Simulation summary

SnPbZrNbO$_{6}$ (P4mm, tetragonal), under an applied pressure of 5 GPa
functional: DFT-r2SCAN
calculated electronic band gap: 0.00 eV

KNbO$_{3}$ (potassium niobate) (Amm2, orthorhombic), Pm before optimization
functional: DFT-PBEsol
atomic volume: 12.8 Å³/atom
observed: volume = 12.94 Å³/atom (diffraction)

ScIn3O6 (R-3)
functional: TPSS
remark: doubtful: it includes the strain energy of another functional's geometry
energy relative to the R3 ordering: -6.466 meV per atom

ordered In₀.₂₅Ga₀.₂₅Al₀.₅Sb (Pmm2, no. 25)
functional: DFT-PBEsol
longest Sb bond length in the first coordination shell: 2.809 Å

InAlN$_{2}$ (Pna2$_{1}$, orthorhombic)
functional: DFT-PBE
atomic volume: 13.1 Å³/atom

rutile titanium dioxide (P4$_{2}$/mnm, tetragonal), -2.4% uniaxial deformation along [001], cell otherwise fixed
functional: r2SCANh
calculated smallest valence-to-conduction band gap at the same k-point: 3.079 eV
observed: unstrained TiO2 (rutile, P42/mnm): smallest direct gap = 3.2 eV

InH$_{3}$ (indium trihydride) (Pm$\bar{3}$m, cubic)
functional: DFT-PBE
electronic density of states near the Fermi level (within about 0.4 eV): 0.118 states/eV per atom

YCo$_{4}$P$_{12}$ (Im$\bar{3}$, cubic)
functional: DFT-PBE
maximum atom-resolved spin moment: 0.000 Bohr magnetons

Ga5AlAs6 (C222)
functional: DFT-PBE
lattice constant a: 5.763 Å
b lattice parameter: 17.29 Å
c: 5.763 Å
density: 4.773 g cm⁻³
average nearest-neighbour interatomic distance: 2.491 Å
shortest center-to-vertex distance in the Al coordination polyhedron: 2.484 Å

MnRuPt$_{3}$Ni$_{3}$ (P4mm, tetragonal)
functional: DFT-r2SCAN
magnetization M: 1.20 μ_B/atom

BeSnCTe (I2$_{1}$2$_{1}$2$_{1}$, orthorhombic)
functional: DFT-PBEsol
atomic volume: 19.0 Å³/atom

HfS$_{2}$ (hafnium disulfide) (I$\bar{4}$2d, tetragonal)
functional: DFT (LDA)
bulk elastic modulus: 21 GPa
observed: HfS2 (P-3m1): bulk modulus = 31.9 GPa